Calculations on BaF6Mg2 [Fd-3m, #227] with DD-r2SCANH with spin-orbit coupling yield a DD-r2SCANH minimum direct gap minus fundamental gap of 0.14 eV.
Calculations on Co3HZn [P3m1, #156] with GGA-PBEsol yield a density of 8.83 g cm⁻³ and a density of states at the Fermi level of 0.49 per eV per atom.
With r²SCAN, we obtain for Cs3F13Hg4 [I4/mmm, #139] an average volume per atom of 17.5 Å3/atom.
Calculations on GdAuPb [F-43m] with GGA-PBE yield a calculated electronic band gap of 0.00 eV.
With r2SCAN+rVV10, we obtain for Be4MnNi2Ti [I4/mmm, #139] an average volume per atom of 10.0 Å3/atom.
Calculations on Cl6Cu2U [P-62m, #189] with r2SCAN+rVV10 yield an average volume per atom of 21.5 Å3/atom.
With r2SCAN+U, we obtain for Fe2O4V [Cm, #8] an average volume per atom of 10.8 Å3/atom.
Calculations on Cl3OPa [P42/mnm, #136] with r2SCAN+rVV10 yield a total magnetic moment per atom of 0.00 μB/atom.
Calculations on ZnNiO2 [I41/amd] with HSE yield a calculated direct band gap of 3.46 eV.
With r2SCAN+U, we obtain for AsLiMnO4 [Cmcm, #63] a density of 4.22 g cm⁻³ and an energy relative to competing phases of -7 meV per atom.
Calculations on Al2O4Sn [Ama2, #40] with r2SCAN+rVV10 yield a total magnetic moment per atom of 0.00 μB/atom.
With r2SCAN0, we obtain for Cs2F6Zr [P-3m1, #164] a total magnetic moment per atom of 0.00 μB/atom.
Calculations on Ta2VRe [P4/mmm] with r²SCAN yield a shear modulus of elasticity of 93 GPa and a Young modulus of 245 GPa.
With r2SCAN+rVV10, we obtain for Cd2SnGeAs4 [I-4] a formation energy from the elements of -0.15 eV per atom.
With r²SCAN, we obtain for double perovskite Ba2MoNiO6 [Fm-3m, #225] a density of 6.69 g cm⁻³, an energy relative to competing phases of -34 meV per atom and a crystal binding energy relative to isolated atoms of 5.66 eV per atom.
With r²SCAN, we obtain for alpha-O4SiZn2 a clamped-ion permittivity ε∞ computed with the r2SCAN functional of 2.97.
Calculations on MnO2Sr [R-3m, #166] with r2SCAN+U yield an average volume per atom of 13.8 Å3/atom.
With r2SCAN+rVV10, we obtain for CsNbI3 [P63/mmc] a maximum local magnetic moment of 1.64 μ_B, a net magnetization of 0.00 T and a lowest energy among non-FM spin configurations, referenced to FM of -174 meV per magnetic atom.
Calculations on Cu2Hf5Rb2Te10 [C2/m, #12] (no spin) with r²SCAN yield a formation energy from the elements of -0.87 eV per atom.
Calculations on O8PbSnTa2 [Cc, #9] (no spin) with r2SCAN+rVV10 yield a density of 8.77 g cm⁻³ and a crystal binding energy relative to isolated atoms of 6.34 eV per atom.
With r2SCAN+rVV10, we obtain for Ge2Mn2Y [I4/mmm, #139] an average volume per atom of 17.8 Å3/atom.
Calculations on Al3Co4Lu4 [Pm, #6] with r²SCAN yield a formation energy from the elements of -0.18 eV per atom.
Calculations on KO6Pt2Sc [P-31m, #162] with HSE yield a calculated electronic band gap of 3.75 eV.
With r2SCAN+U, we obtain for CrF4K2 [I4/mmm, #139] a maximum local magnetic moment of 3.11 μ_B, a net magnetization of 0.00 T and a lowest energy among non-FM spin configurations, referenced to FM of -7 meV per magnetic atom.
Calculations on CoF6Mg [P21/c, #14] with r2SCAN+U (remark: the magnetic order is undecided) yield a maximum local magnetic moment of 0.88 μ_B, a net magnetization of 0.13 T and a lowest energy among non-FM spin configurations, referenced to FM of 0.0 meV per magnetic atom.
Experimentally, NaNbS2 (P63/mmc) has a volume of 17.81 Å³/atom (diffraction). Calculations on NaNbS2 [P63/mmc, #194] with r²SCAN yield an average volume per atom of 17.9 Å3/atom.
Calculations on AgI2K5O2 [Pbam, #55] with HSE yield a calculated direct band gap of 3.18 eV.
Calculations on Br3CsSn [C2/m, #12] with HSE yield a calculated direct band gap of 2.16 eV.
Calculations on As2PtRb2 [Pnma, #62] with HSE yield a calculated direct band gap of 2.04 eV.
With HSE, we obtain for AgBi2NaO4 [C2, #5] a calculated electronic band gap of 1.79 eV.
Calculations on AsBrHg3Se [P3, #143] with r2SCAN+rVV10 yield an average volume per atom of 29.4 Å3/atom.
Calculations on BCa3N3 [P4/mmm, #123] with HSE yield a calculated direct band gap of 1.34 eV.